Simulation summary

With r2SCAN+rVV10, we obtain for Ta2GaC MAX phase (P63/mmc) (-2.4% biaxial strain in the (0001) plane) a volume of 14 A^3/atom.
With PET-OMat-S (machine-learned potential), we obtain for Ga₅PAs₃Sb (R3m) a volume of 24 A^3/atom.
Calculations on ZrTaNbRu₃ (P4mm) with DFT-PBEsol yield a volume of 16 A^3/atom.
Calculations on H₄SnNCl₃ (R3) with HSE06+D3 yield a volume of 20 A^3/atom.
With DFT-PBEsol, we obtain for MgLaScIn (F4̄3m) a volume of 26 A^3/atom.
Calculations on CaZn2WAs4 (I-42m) with DFT-HSE06 yield a volume of 26 A^3/atom.
Calculations on Sn₂TiS₂Se₄ (P3̄m1) with HSE06+D3(BJ) yield a volume of 22 A^3/atom.
With PET-OMat-S (machine-learned potential), we obtain for Cu₂Au (Immm) a volume of 14 A^3/atom.
Calculations on Cr3Si-type Nb₃Pt with PET-OMAD-S (machine-learned potential) yield a volume of 17 A^3/atom. In experiments on it, the volume is 17.13 Å³/atom (diffraction).
Calculations on Ba2CdTeO6 (R-3) with DFT-PBEsol yield a volume of 15 A^3/atom.
Calculations on GaAl5P5As (Cm) (-2% biaxial strain in the (001) plane) with DFT-PBEsol yield a volume of 20 A^3/atom.
Calculations on NiAs-type AlAs (P63/mmc) with WC yield a volume of 18 A^3/atom. In experiments on AlAs (F-43m), the volume is 22.67 Å³/atom (diffraction).
Calculations on Sc₃Bi₂Se (C2/m) with DFT-r2SCAN yield a volume of 25 A^3/atom.
Calculations on LiCu₂VSe₄ (P4̄2m) with PET-OMat-S (machine-learned potential) yield a volume of 24 A^3/atom.
With DFT-PBEsol, we obtain for Cd₂HgSe₂Te (P3m1) a volume of 30 A^3/atom.
Calculations on Sr₂RuZnO₆ (I4/m) with DFT-r2SCAN yield a volume of 12 A^3/atom.